Computed values

r²SCAN predicts that MnTi3Se6 (R-3) has a formation energy from the elements of -1.27 eV per atom. r2SCAN with the gap of HSE06, with independent particles predicts that tetragonal InLiO₂ (I4₁/amd) has an Im(ñ) of the film at 193 nm of 0.46 and an index of refraction of the film at 193 nm of 2.19. r2SCAN+rVV10 gives orthorhombic AsCuNa₂ (Cmcm) a calculated energy band gap of 0.83 eV. r²SCAN predicts that tetragonal ordered Ga₀.₇₅Al₀.₂₅P(001) (I-42m) has an E_surf of 1.24 J m⁻². HSE predicts that tetragonal BiNSr₄Te (I4mm) has a calculated lowest direct bandgap of 1.61 eV. r²SCAN gives α-Fe₆Ga₅ a density of 7.84 g cm⁻³, a ΔE vs. competing phases of 11 meV per atom, a crystal binding energy relative to isolated atoms of 3.94 eV per atom and an electronic density of states at the Fermi level N(EF) of 0.41 per eV per atom. HSE predicts that tetragonal Ag₂BeSnTe₄ (I-42m) has a calculated energy band gap of 0.28 eV. r²SCAN predicts that Lu3P2Se (P-3m1) has a modulus of rigidity of 67 GPa and an elastic modulus (E) of 162 GPa. r2SCAN+rVV10 predicts that Sr2Bi2Te5 (P-3m1) has a formation energy from the elements of -1.02 eV per atom. r²SCAN gives cubic NdPd₃Se₄(110) (Pm-3n) an E_surf of 0.66 J m⁻². HSE gives Sc6TeO12 (R-3) (temperature: 300) a lattice thermal conductivity along the most conductive direction at 300 K from the Boltzmann transport equation with HSE06 of 9.52 W/m·K, a HSE06-BTE average κ_lat at 300 K with no isotope scattering of 7.96 W/m·K, a four-phonon scattering fraction for heat-carrying phonons at 300 K (BTE, HSE06) of 12.0 %, a Λ at κ_cum/κL = 0.5 (HSE06 phonon BTE, 300 K) of 55.7 nm, a BTE-calculated a-axis lattice thermal conductivity κL at T = 300 K at the HSE06 level of 7.16 W/m·K and a phononic thermal conductivity κph parallel to the crystallographic b axis at 300 K from the BTE at the HSE06 level of 7.16 W/m·K. r2SCAN, harmonic gives Ni3Sn (P63/mmc) a maximum phonon wavenumber at the r2SCAN level of 272 cm⁻¹, a lowest r2SCAN vibrational frequency among modes that double the unit cell (negative for an imaginary mode) of 82 cm⁻¹, a r2SCAN ratio of the top to the bottom of the first phonon gap (1 if gapless) of 1, a single-axis r.m.s. atomic displacement √⟨u²⟩ of Sn at T = 0 K (r2SCAN meta-GGA) of 0.0329 angstrom, a tin phonon band centre ωav (r2SCAN) of 152 cm⁻¹ and a r²SCAN average force constant of tin of 182 N/m. DFT-LDA predicts that orthorhombic AuGeTe (Pmn2₁) has a formation energy from the elements of -0.04 eV per atom. Measurements on AlCuS2 (I-42d) find a band gap of 3.45 eV. HSE gives chalcopyrite AlCuS₂ a calculated energy band gap of 3.16 eV. r2SCAN with the coupling to phonons gives rhombohedral In₄Li₃Y (R-3m) an electronic heat capacity coefficient calculated with r2SCAN, after any correction for spin-orbit interaction of 16.82 mJ/(mol K²). r2SCAN+rVV10 gives tetragonal BeHgS₂(110) (I-42d) an E_surf of 0.57 J m⁻². MPB, on r2SCAN+rVV10 with the gap of HSE06 predicts that monoclinic B₂O₆Pb₃ (C2/m) has a shortest wavelength with anomalous dispersion in a waveguide of 711 nm. r²SCAN gives Ta2Nb5Mo4 (C2/m) a density of 10.74 g cm⁻³, a ΔE vs. competing phases of 0 meV per atom, a crystal binding energy relative to isolated atoms of 6.55 eV per atom and an electronic density of states at the Fermi level N(EF) of 0.79 per eV per atom. r²SCAN gives monoclinic OsTaTi₄ (C2/m) a modulus of rigidity of 73 GPa and an elastic modulus (E) of 190 GPa. Meep, on r2SCAN gives monoclinic FeHf₂Si₂ (C2/m) a contrast of the reticle's dense line/space pattern of 96.5 % and a reticle-induced offset in best focus between two pitches of 4.9 nm. r²SCAN gives orthorhombic NiTi₂Zr(010) (Cmcm) (spin-paired calculation) an E_surf of 2.20 J m⁻². AMSET without the carriers' screening of phonons (r2SCAN's bands fitted to HSE06's, with spin-orbit coupling) gives monoclinic GeSc₂Te₄ (C2/m) an n-type carrier mobility at 600 K computed with AMSET of 31 cm²/Vs, a peak n-type thermoelectric power factor S²σ at 600 K from AMSET of 21.9 μW/(cm K²), an AMSET-predicted Seebeck coefficient α at 600 K for 10¹⁹ cm⁻³ electron doping of -393 μV/K, a peak dimensionless figure of merit for electron carriers at 600 K with an assumed phonon thermal conductivity κph of 0.79, an electron drift mobility along the second-best axis at T = 600 K from AMSET of 29 cm²/Vs and a 1/τ_POP (electrons, pure crystal, 600 K) of 138.1 per ps. r2SCAN, from the Fermi surface gives orthorhombic Pt₃Ti₂ (Cmcm) a directionally averaged Drude plasma energy of 3.41 eV. r2SCAN, harmonic gives orthorhombic BPt₈Y₂ (Amm2) a maximum phonon wavenumber at the r2SCAN level of 647 cm⁻¹, a lowest r2SCAN vibrational frequency among modes that double the unit cell (negative for an imaginary mode) of 24 cm⁻¹, a r2SCAN ratio of the top to the bottom of the first phonon gap (1 if gapless) of 2.12, a single-axis r.m.s. atomic displacement √⟨u²⟩ of Pt at T = 0 K (r2SCAN meta-GGA) of 0.03115 angstrom, a r²SCAN average force constant of platinum of 202 N/m and a single-axis r.m.s. atomic displacement √⟨u²⟩ of Pt at T = 298 K (r2SCAN meta-GGA) of 0.081 angstrom. r²SCAN gives tetragonal CuTiW (P4/nmm) a formation energy from the elements of -0.12 eV per atom. r²SCAN predicts that rhombohedral AlMo₃Nb₃Sn (R3) has a modulus of rigidity of 94 GPa and an elastic modulus (E) of 244 GPa. In the lab, NiScSi (Pnma) shows a volume of 14.81 Å³/atom (diffraction). r²SCAN gives orthorhombic NiScSi (Pnma) an average volume per atom of 14.7 Å³/atom. HSE gives InAlSb2 (P-4m2) a HSE06 minimum same-k energy spacing from the lowest conduction band to the next near the conduction band minimum (up to 5 eV) of 0.25 eV. AMSET without the carriers' screening of phonons (r2SCAN's bands fitted to HSE06's, with spin-orbit coupling) predicts that tetragonal CuGaTe₄Zn₂ (I-42m) has a hole mobility at 900 K (AMSET) of 36 cm²/Vs, a (S²σ)_max for hole doping (AMSET, T = 900 K) of 25.3 μW/(cm K²), an AMSET-predicted Seebeck coefficient α at nh = 10¹⁹ cm⁻³ and T = 900 K of 416 μV/K, a p-type zT_max at 900 K for an assumed κ_lat of 1.17, an AMSET hole mobility along the second-best axis at 900 K of 35 cm²/Vs and an intrinsic hole–polar-phonon scattering rate at 900 K of 84.3 per ps. r²SCAN gives MnPd2Ag (I4/mmm) a site magnetic moment (max.) of 4.27 μB, a magnetic polarization J of 0.00 T, a Fermi-level spin polarization magnitude of 0.00 % and an energy advantage of parallel spin alignment over the best alternative arrangement of -34 meV per magnetic atom. r²SCAN gives monoclinic Ge₅Se₆ (C2/m) a net magnetization of 0.00 μB per atom. As measured, Al2S4Zn (Fd-3m) has a band gap of 3.42 eV (spinel). DD-r2SCANH with spin-orbit coupling predicts that cubic Al₂S₄Zn (Fd-3m) has a calculated energy band gap of 3.91 eV.